RbYMo2O6 (P4/mmm) (in the unit cell of RbYV2O6) was studied in PBEsol, where its density of states at the Fermi level equals 0.316 states/eV per atom.
Within PBEsol, body-centered cubic Nb is found to have a density of states at the Fermi level of 1.456 states/eV per atom and a mean Fermi velocity of 6.028 10⁵ m/s.
Within PBEsol, CoAg (R-3m) (at 9 GPa) is found to have a density of states at the Fermi level of 1.102 states/eV per atom, a mean Fermi velocity of 3.435 10⁵ m/s, a spin polarisation near the Fermi level of -74.42 % and a largest spin moment on one atom of 1.784 μB.
Within PBEsol, AsGa2AlP4 (P-4m2) is found to have a density of states at the Fermi level of 0.172 states/eV per atom.
MoIrO6 (P4/mmm) (under 20 GPa) was studied in optB88-vdW, where its density of states at the Fermi level equals 0.313 states/eV per atom.
TaSi2 (I4/mmm) was studied in PBEsol, where its density of states at the Fermi level equals 0.281 states/eV per atom, its mean Fermi velocity equals 7.701 10⁵ m/s and its energy relative to the Fddd structure equals 36.47 meV/atom.
Within LDA, Si2GeC (P63mc) (+3% biaxial strain in the (0001) plane) is found to have a density of states at the Fermi level of 0.177 states/eV per atom, an energy relative to the unstrained cell of 17.45 meV/atom and a mean in-plane stress, positive in tension of 6.326 GPa.
Within r2SCAN+rVV10, TiSSe (P-3m1) (on the lattice of MoSSe) is found to have a density of states at the Fermi level of 0.193 states/eV per atom.
WTaGeSi3 (P4mm) was studied in LDA, where its density of states at the Fermi level equals 0.229 states/eV per atom.
Within optB88-vdW, Tl2HgBiF6 (Fm-3m) is found to have a density of states at the Fermi level of 0.275 states/eV per atom.
Within PBE, Ni2SiAs (Pmn21) (on the lattice of Ni2GaAs) (remark: doubtful) is found to have a density of states at the Fermi level of 0.464 states/eV per atom.
Within PBEsol, PtNiGeSi (Pmn21) is found to have a density of states at the Fermi level of 0.308 states/eV per atom.
PbSn9 (C2) (under 1 GPa) was studied in r2SCAN, where its density of states at the Fermi level equals 0.384 states/eV per atom.
Within PBEsol, a two-dimensional crystal of InSc3SeTe5 (in the unit cell of BiSc3SeTe5) (remark: doubtful) is found to have a density of states at the Fermi level of 0.268 states/eV per atom.
Experiment gives SrRuO3 (perovskite, Pnma) at ambient pressure an ordered moment of 1.4 μB (for Ru, neutron diffraction). Within PBEsol, SrRuO3 (Imma) (under 5 GPa) is found to have a density of states at the Fermi level of 0.477 states/eV per atom, a spin polarisation near the Fermi level of -0.35 %, a largest spin moment on one atom of 1.162 μB and an enthalpy relative to the Cmcm structure of -32.58 meV/atom.
MgCoAu (Amm2) (under 5 GPa) was studied in PBEsol, where its density of states at the Fermi level equals 0.800 states/eV per atom, its spin polarisation near the Fermi level equals -57.34 % and its largest spin moment on one atom equals 1.534 μB.
Within vdW-DF-cx, IrNiSi (F-43m) is found to have a density of states at the Fermi level of 0.787 states/eV per atom and a mean Fermi velocity of 3.794 10⁵ m/s.
Within PBE+D3(BJ), WAsI (P-6m2) is found to have a density of states at the Fermi level of 0.811 states/eV per atom.
When MnS (Fm-3m) at ambient pressure is measured, the ordered moment is 4.54 μB (powder, for Mn, 4.2 K, neutron diffraction). Within WC, MnS (P63/mmc) (under 9 GPa) is found to have a density of states at the Fermi level of 0.257 states/eV per atom and a largest spin moment on one atom of 2.782 μB.
Within PBEsol, TiTaC2 (R-3m) is found to have a density of states at the Fermi level of 0.298 states/eV per atom and a mean Fermi velocity of 7.303 10⁵ m/s.
Within PBE, Pt2GeSi (Pmn21) (+2% (010) biaxial strain) is found to have a density of states at the Fermi level of 0.247 states/eV per atom.
Within PW91, HfN (P63/mmc) (+0.5% (0001) biaxial strain) is found to have a density of states at the Fermi level of 0.272 states/eV per atom.
Within RPBE, C15 HfV2 is found to have a density of states at the Fermi level of 2.696 states/eV per atom.
Within PBE, YAl2Si2 (P-3m1) is found to have a density of states at the Fermi level of 0.322 states/eV per atom.
Within r2SCAN, SiIn (Fm-3m) is found to have a density of states at the Fermi level of 0.472 states/eV per atom and a mean Fermi velocity of 12.79 10⁵ m/s.
Within LDA, Ta4Ge3C (P-43m) is found to have a density of states at the Fermi level of 0.515 states/eV per atom.
MoSb (Pm-3m) was studied in revPBE, where its density of states at the Fermi level equals 0.940 states/eV per atom, its mean Fermi velocity equals 4.560 10⁵ m/s, its shear modulus (Hill average) equals 77.13 GPa, its Young's modulus (Hill average) equals 198.1 GPa, its elastic constant C11 equals 257.7 GPa and its elastic constant C12 equals 100.6 GPa.
PtAu3Bi2Sn2 (P3m1) (under 1 GPa) was studied in PBE, where its density of states at the Fermi level equals 0.436 states/eV per atom.
PtBi4 (P4/nbm) was studied in PBE (remark: doubtful), where its density of states at the Fermi level equals 0.463 states/eV per atom.
In experiments on NbN (Fm-3m) at ambient pressure, the shear modulus is 165 GPa (Voigt average of elastic constants measured by neutron scattering), the Young's modulus is 400 GPa (sound velocity), the C11 is 608 GPa (295 K, neutron scattering) and the C12 is 134 GPa (295 K, neutron scattering). NbN (Fm-3m) (at 9 GPa) was studied in PBEsol, where its density of states at the Fermi level equals 0.449 states/eV per atom, its mean Fermi velocity equals 8.827 10⁵ m/s, its shear modulus (Hill average) equals 161.1 GPa, its Young's modulus (Hill average) equals 422.7 GPa, its elastic constant C11 equals 818.6 GPa and its elastic constant C12 equals 152.0 GPa.
Within revPBE, Ge3Sn3Si2 (Cm) (at 1.5 GPa) is found to have a density of states at the Fermi level of 0.029 states/eV per atom.
Within rev-vdW-DF2, HfCl3 (P63/mcm) (remark: doubtful: the k-mesh, or the interpolation on it, may be too coarse) is found to have a density of states at the Fermi level of 0.206 states/eV per atom.